trigonal ordered W0.375Mo0.625N in P3m1, trigonal / PET-OMat-S (machine-learned potential) / volume 10 Å3/atom
monoclinic ZrGe2SiO8 in C2, monoclinic, biaxial ε∥ = -1.5%, (001) plane / rigid-ion Morse (force field) / volume 19 Å3/atom
NbCo2Al in P4/mmm / r2SCAN / volume 13 Å3/atom
cubic cobalt indium antimonide (Co2InSb) in Fm-3m, cubic, external pressure of 4 GPa / PBEsol / volume 15 Å3/atom
hexagonal Ni2In in P63/mmc, hexagonal, external pressure of 4 GPa / PBEsol / volume 13 Å3/atom [experimental value: Ni2In (P63/mmc) at ambient pressure: volume 13.56 Å³/atom (diffraction)]
orthorhombic barium bismuth tantalum oxide (Ba2BiTaO6) in Amm2, orthorhombic, space group Cm before optimization / MACE-MPA-0+D3(BJ) (machine-learned potential) / volume 17 Å3/atom
rhombohedral bismuth aluminum oxide (BiAlO3) in R3m, rhombohedral, biaxial ε∥ = -1%, (0001) plane / PBE / volume 11 Å3/atom
Si in Pm-3m / r2SCAN / volume 16 Å3/atom [experimental value: Si (Fd-3m): volume 20.02 Å³/atom (diffraction)]
tetragonal Mo2Co2Ni intermetallic in I4/mmm, tetragonal, biaxial ε∥ = +2.25%, (110) plane / PBEsol / volume 12 Å3/atom
Hg2SSe in P3m1, -2.4% biaxial strain in the (0001) plane / Stillinger-Weber (force field) / volume 26 Å3/atom
Ca3Sr in Pm-3m / MACE-MPA-0 (machine-learned potential) / volume 45 Å3/atom
Zn6S5Se in P-4m2, +1.5% uniaxial strain along [110] / PBEsol / volume 20 Å3/atom
orthorhombic ordered VSn0.5Ge0.5 in Pmmm, orthorhombic, external pressure of 8 GPa / PBEsol / volume 15 Å3/atom
cubic Y3ScCu4 intermetallic in Im-3m, cubic, biaxial ε∥ = +3%, (001) plane / r2SCAN / volume 21 Å3/atom
Cu2Se in R-3m / PBEsol+D3(BJ) / volume 18 Å3/atom [experimental value: Cu2Se (F-43m): volume 16.60 Å³/atom (diffraction)]
tetragonal lutetium nickel phosphide (LuNi4P2) in P42/mnm, tetragonal / MACE-MPA-0 (machine-learned potential) / volume 13 Å3/atom
Pd4PtGe in P-6m2 / PBEsol / volume 15 Å3/atom
D023 ZrAl3 in I4/mmm, at 6 GPa / r2SCAN / volume 16 Å3/atom [experimental value: ZrAl3 (I4/mmm) at ambient pressure: volume 17.34 Å³/atom (diffraction)]
WMn2Al in Fm-3m / PBEsol / volume 12 Å3/atom
rhombohedral GeSb2SeTe3 in R3m, rhombohedral, +1.2% axial strain in the [0001] direction / PET-MAD-S 1.6 (machine-learned potential) / volume 29 Å3/atom
hexagonal SiSb in P6/mmm, hexagonal / r2SCAN / volume 23 Å3/atom
monoclinic ordered Si0.5Ge0.125Sn0.375 in Cm, monoclinic, biaxial ε∥ = -4.5%, (001) plane / LDA / volume 23 Å3/atom
trigonal cobalt nickel silicide (Co2NiSi3) in P-3m1, trigonal / PET-OMat-S (machine-learned potential) / volume 11 Å3/atom
tetragonal ordered Sc0.8In0.2N in I4/mmm, tetragonal, biaxial ε∥ = -0.75%, (001) plane / SevenNet-l3i5+D3(BJ) (machine-learned potential) / volume 11 Å3/atom
tetragonal ordered Zn0.5Hg0.5Se in P-4m2, tetragonal / Stillinger-Weber (force field) / volume 25 Å3/atom
tetragonal yttrium scandium indium nitride (YSc2InN4) in I4/mmm, tetragonal, +0.75% axial strain in the [100] direction / PBEsol / volume 12 Å3/atom
NiAs-type manganese telluride, biaxial ε∥ = -2%, (0001) plane / PBE (remark: doubtful) / volume 23 Å3/atom [experimental value: unstrained MnTe (P63/mmc): volume 25.25 Å³/atom (diffraction)]
orthorhombic Ba2SrHfTi2O9 in Cmmm, orthorhombic / MACE-MPA-0 (machine-learned potential) / volume 13 Å3/atom
trigonal TiSi5C6 in P3m1, trigonal / PBEsol / volume 11 Å3/atom
CaMnAsBi in I4/mmm / MACE-MPA-0 (machine-learned potential) / volume 25 Å3/atom
hexagonal zirconium beryllium silicide (ZrBeSi) in P63/mmc, hexagonal, biaxial ε∥ = -1.5%, (10-10) plane / revTPSS / volume 14 Å3/atom
AuBiCl4 in Cmmm, at 6 GPa / revPBE+D3(BJ) / volume 25 Å3/atom